Calculated properties

Measurements on K4Ge(P2S6)2 (monoclinic) find a band gap of 3.0 eV (single crystal). When K4Ge(P2S6)2 (C2/c) is calculated with BLYP (remark: it relaxed far from the starting structure), the theoretical band gap is 2.1 eV.

In the lab, Tl2Ba2CaCu2O8 (I4/mmm) shows a = 3.85, c = 29.3 Å (2212 layered perovskite, main phase of sample with nominal composition Tl2Ba2Ca2Cu3O10+x, powder X-ray diffraction). When Tl2Ba2CaCu2O8 (Tl2212) (I4/mmm) is calculated with AM05, the unit-cell parameter a is 3.832 angstrom and the c is 29.932 angstrom.

We ran r²SCAN on inverse Heusler Fe2CoSi (F-43m) and found that its binding energy per atom relative to free atoms is 5.00 eV atom⁻¹.

In experiments on TaCl4 (C2/m), the formation enthalpy is -705 kJ/mol (monoclinic, 298 K). When TaCl4 (tantalum(IV) chloride) (C2/m) is calculated with revPBE+D3, the formation enthalpy is -1.4 eV atom⁻¹.

In experiments on RbMnF3 (Pm-3m), the refractive index is 1.478 (at 589 nm). We ran HSEsol on perovskite rubidium manganese trifluoride (remark: of the electrons alone, at long wavelengths) and found that its RI is 1.52 and its linear birefringence is 0.000.

In experiments on V2O3 (R-3c), the ordered moment is 1.2 μB (for V). When corundum-type V2O3 (R-3c) is calculated with BLYP, the spin magnetic moment of V is 1.22 Bohr magnetons.

When Ti2SnC (P63/mmc) is measured, the bulk modulus is 152 GPa (211 MAX phase, hexagonal, powder, 300 K, high-pressure synchrotron XRD in DAC). We ran optB86b-vdW on titanium tin carbide MAX phase (P63/mmc) and found that its compression modulus is 144 GPa.

Experimentally, KTiO(AsO4) (Pna21) has a = 13.138, b = 6.582, c = 10.787 Å (diffraction, on the paper's own axes). We ran revPBE on KTP-type KTA and found that its unit-cell parameter a is 13.466 angstrom, its length of lattice vector b is 6.739 angstrom and its c is 11.021 angstrom.

We ran LDA on Yb2Ti2O7 (ytterbium dititanate) (Fd-3m) and found that its theoretical band gap is 0.0 eV.

In the lab, HfPtSn (F-43m) shows a = 6.31 Å (diffraction). When half-Heusler HfPtSn is calculated with OFR2, the unit-cell parameter a is 6.311 angstrom.

When SrCrO4 (P21/c) (on the r2SCAN structure) is calculated with r2SCAN0, the theoretical lowest direct bandgap is 5.30 eV.

Experiment gives Cu2CdSiS4 (Pmn21) a = 7.6, b = 6.48, c = 6.25 Å (diffraction, on the paper's own axes). When wurtzite-stannite Cu2CdSiS4 is calculated with SCAN, the unit-cell parameter a is 7.591 angstrom, the length of lattice vector b is 6.427 angstrom and the c is 6.224 angstrom.

When FeSb2S4 (Pnma) is measured, the volume is 21.65 Å³/atom (diffraction). When berthierite (FeSb2S4) is calculated with optB88-vdW, the atomic volume is 20 Å³ per atom.

We ran revTPSS on delafossite LaCuO2 and found that its theoretical lowest direct bandgap is 2.45 eV.

Measurements on MnSiO3 (P21/c) find a volume of 11.39 Å³/atom (diffraction). We ran r2SCAN+U, at 300 K with vibrations on manganese(II) metasilicate clinopyroxene and found that its atomic volume is 12 Å³ per atom.

We ran revTPSS on LaNiC2 (Amm2) and found that its atomic volume is 14 Å³ per atom.

When NaVO3 (Cc) is measured, the volume is 13.74 Å³/atom (diffraction). When α-NaVO3 (C2/c) is calculated with r2SCAN+rVV10, the atomic volume is 13 Å³ per atom.

We ran r2SCAN0 on YNiC2 (Amm2) and found that its atomic volume is 12 Å³ per atom.

When RhAs3 (Im-3) is calculated with r2SCAN+D4, the elastic modulus C33 is 256 GPa, the elastic modulus C44 is 81.1 GPa and the elastic modulus C66 is 81.1 GPa.

When α-VIr (Cmmm) is calculated with revTPSS, the spin magnetic moment of V is 0.00 Bohr magnetons.

When NaAlGe (P4/nmm) is calculated with r2SCAN+D3, the formation enthalpy is -0.3 eV atom⁻¹.

Experimentally, BeAl2O4 (Pnma) has a bulk modulus of 242 GPa (high-pressure X-ray diffraction). When BeAl2O4 (beryllium aluminum oxide) (Pnma) is calculated with LAK, the compression modulus is 236 GPa.

When α-K2Hg3Sn2S8 is calculated with BLYP, the formation enthalpy is -0.5 eV atom⁻¹.

When NaAsS2 (P21/c) is measured, the band gap is 2.23 eV. We ran HSE06 on NaAsS2 (P21/c) and found that its theoretical lowest direct bandgap is 1.99 eV.